Computed values

Li5ON in R-3m / r²SCAN / volume: 8.3 Å³/atom
Bi2MgSe2S2 in R-3m / HSE06+D3 / theoretical band gap: 1.18 eV
ZrIr2Cu in P4/mmm / r²SCAN / volume: 15.0 Å³/atom
beta-Cu2P2O7 in C2/m / vdW-DF3-opt2 / largest atomic moment: 0.59 μB / magnetisation: 0.00 T / lead of parallel spins over the best other order: -43 meV per magnetic atom
MnPd2Zn in I4/mmm / r²SCAN / largest atomic moment: 4.11 μB / magnetisation: 0.00 T / size of the spin polarisation at Fermi level: 0.0 % / lead of parallel spins over the best other order: -70 meV per magnetic atom
Li2EuCd in Fm-3m / r²SCAN / largest atomic moment: 6.99 μB / magnetisation: 0.00 T / size of the spin polarisation at Fermi level: 0.0 % / lead of parallel spins over the best other order: -48.5 meV per magnetic atom
KGe3AsS5 in P1 / r2SCAN+rVV10 / volume: 24.2 Å³/atom
Ca3NH in P3m1 / r²SCAN / density: 2.17 g/cm³ / energy above competing phases: 78 meV/atom / cohesive energy: 3.36 eV/atom / states at Fermi level: 0.16 per eV per atom
N2SeS2O2 in C2/c / r2SCAN+D4 / volume: 17.8 Å³/atom
MnRh2Al4 in R-3m / r²SCAN / formation energy: -0.81 eV/atom
NaCl-type neptunium monoxide / r²SCAN / volume: 14.7 Å³/atom
rhenium dioxide (ReO2) in P21/c / r²SCAN / formation energy: -1.55 eV/atom [lab value: ReO2 (Pbcn): formation enthalpy = -445.2 kJ/mol (at 298 K, by a solid-electrolyte electrochemical cell)]